Calculated properties

Formula & Symmetry & System & Method & Average volume per atom [Å³/atom] & experimental value \\
\hline
Fe$_3$TeO$_6$ & R3, rhombohedral & - & CHGNet 0.3.0 (machine-learned potential) & 11.8 & - \\
WMo3Se8 & Imm2 & - & rev-vdW-DF2 & 21.1 & - \\
PdAu & R$\bar{3}$m, rhombohedral & (10$\bar{1}$0) biaxial strain, ε = +0.75% & PET-MAD-S 1.6 (machine-learned potential) & 16.4 & - \\
Ba2LaCu3O7 & Pmmm & - & r2SCAN & 13.8 & - \\
Tl$_2$MnCoBr$_6$ & P$\bar{3}$m1, trigonal & (0001) biaxial strain, ε = +2.25% & PET-OMat-S (machine-learned potential) & 32.0 & - \\
FePdSi$_4$ & R$\bar{3}$m, rhombohedral & (0001) biaxial strain, ε = -0.75% & r2SCAN & 14.0 & - \\
cubic BaTiO3 & Pm-3m & -2% biaxial strain in the (111) plane & PBEsol & 12.2 & unstrained BaTiO3 (Pm-3m): volume = 12.89 Å³/atom (diffraction) \\
Cs & Fm-3m & - & PET-OMat-S (machine-learned potential) & 116.4 & Cs (Im-3m): volume = 111.66 Å³/atom (78 K, diffraction) \\
GeSi$_3$ & C2/m, monoclinic & at a pressure of 3 GPa & Tersoff (force field) & 20.0 & - \\
Pt2Si3 & P63/mmc & +0.8% biaxial strain in the (0001) plane & PBE & 16.4 & - \\
SnGeTe2 & C2/m & R-3m order & PBEsol & 28.4 & - \\
Mn$_3$FeP$_4$ & Pm, monoclinic & - & PBE & 11.8 & - \\
bct tin & I4/mmm, tetragonal & - & rVV10 & 29.0 & volume = 29.51 Å³/atom (diffraction) \\
Cu$_2$ZnSiO$_4$ & P$\bar{3}$m1, trigonal & - & SevenNet-l3i5 (machine-learned potential) & 10.9 & - \\
NbWS$_4$ & Cm, monoclinic & (100) biaxial strain, ε = +1.2% & PBE+D3(BJ) & 18.1 & - \\
NbW$_3$Se$_8$ & P$\bar{6}$m2, hexagonal & (0001) biaxial strain, ε = +2% & r²SCAN+rVV10 & 21.7 & - \\
Na$_7$VO$_6$ & R3, rhombohedral & - & PBE+U & 12.9 & - \\
Sn$_3$Si$_7$ & R3m, rhombohedral & - & GFN1-xTB (tight binding) & 25.0 & - \\
Co$_2$AgPd & P2/m, monoclinic & uniaxial strain ε = -0.5% along [001] & PET-OMat-S (machine-learned potential) & 13.9 & - \\
LaYLu$_2$O$_6$ & Pm, monoclinic & uniaxial strain ε = -2% along [100] & PBE & 14.0 & - \\
InGaZnO4 & R3m & -3% uniaxial strain along [0001] & r2SCAN & 11.5 & - \\
In3AlSb4 & Pmm2 & +0.75% biaxial strain in the (100) plane & PBEsol & 33.2 & - \\
CuAu-ordered InGaP2 & P-4m2 & - & LDA & 22.2 & - \\
NaMoO$_3$ & R$\bar{3}$c, rhombohedral & (0001) biaxial strain, ε = +0.5% & PET-OMat-S (machine-learned potential) & 11.8 & - \\